Simulation summary

Sr2Ag2ZrS5 (010) surface [No. 12], film thickness 3.9 Å
functional: HSE06
computed smallest direct gap: 3.859 eV

ordered RbMg0.5Cd0.5F3 (110) surface [No. 225], film thickness 6.0 Å
functional: r2SCAN+D3(BJ)-ATM
computed smallest direct gap: 3.588 eV

GaAsO4 (110) surface [No. 20], film thickness 5.0 Å
functional: HSE06
computed smallest direct gap: 5.580 eV

ordered Cd0.25Zn0.75Se0.75Te0.25 (11-20) surface [No. 156], film thickness 8.2 Å
functional: HISS
computed smallest direct gap: 2.834 eV

LuBiO2 [R-3m], (11-20) surface, 6.8 Å film
functional: HSEsol
computed smallest direct gap: 0.483 eV

ScInSe2 [R-3m]
functional: HSE06
computed smallest direct gap: 1.614 eV

stannite CuZn2InS4 (100) surface, film thickness 10.8 Å
functional: HSE06
computed smallest direct gap: 2.489 eV

ordered In0.8Ga0.2As0.8Sb0.2 (010) surface [No. 8], film thickness 8.6 Å
functional: HSE06
computed smallest direct gap: 1.502 eV

HgI2 [I41/amd], sheet, 1 layer
functional: HSE06+D3
computed smallest direct gap: 2.944 eV
observed: bulk HgI2 (tetragonal (red), P42/nmc): band gap 2.1 eV (single crystal)

In2B2PAs3 [Cm], (010) surface, 7.5 Å film
functional: r2SCAN+D3(BJ)-ATM
computed smallest direct gap: 0.630 eV

ordered W0.5Mo0.5O3 [No. 6], two-dimensional structure, layer count 1
functional: LAK
computed smallest direct gap: 2.674 eV

Hg2Zn2STe3 [Cm], (010) surface, 6.5 Å film
functional: HSE06
computed smallest direct gap: 2.170 eV

Sr3As2 (010) surface [No. 71], film thickness 8.9 Å
functional: HSE06
computed smallest direct gap: 0.707 eV

RbK2I3 [No. 71]
functional: r2SCAN+rVV10+SOC
computed smallest direct gap: 4.055 eV

Sr3In2As4 (110) surface [No. 12], film thickness 12.1 Å
functional: r²SCAN
computed smallest direct gap: 1.184 eV

MgSeO4 [I-4], (100) surface, 8.1 Å film
functional: HSE06
computed smallest direct gap: 5.904 eV

RaAgPoF [P4/nmm], (100) surface, 4.7 Å film
functional: HSE06
computed smallest direct gap: 1.287 eV

SrMg2As2 (10-11) surface [No. 164], film thickness 10.1 Å
functional: HSE06
computed smallest direct gap: 2.168 eV

LaFI2 [No. 194], two-dimensional structure, 2-layer
functional: HSE06+D3
computed smallest direct gap: 3.796 eV

ordered Cs0.5K0.5NaTe (10-10) surface [No. 164], film thickness 9.3 Å
functional: HSE06
computed smallest direct gap: 1.970 eV

TiSnPt2Se8 [No. 8], two-dimensional structure, 2-layer
functional: HSE06+D3
computed smallest direct gap: 1.325 eV

AcFBrI [No. 160], two-dimensional structure, 2-layer
functional: LDA (VWN)
computed smallest direct gap: 3.364 eV

Sr2Zr3O8 (110) surface [No. 12], film thickness 5.6 Å
functional: HISS
computed smallest direct gap: 5.772 eV

half-Heusler LiMgN (110) surface, film thickness 7.0 Å
functional: sX-LDA
computed smallest direct gap: 1.857 eV
observed: bulk LiMgN (alloy, Fm-3m): band gap 3.3 eV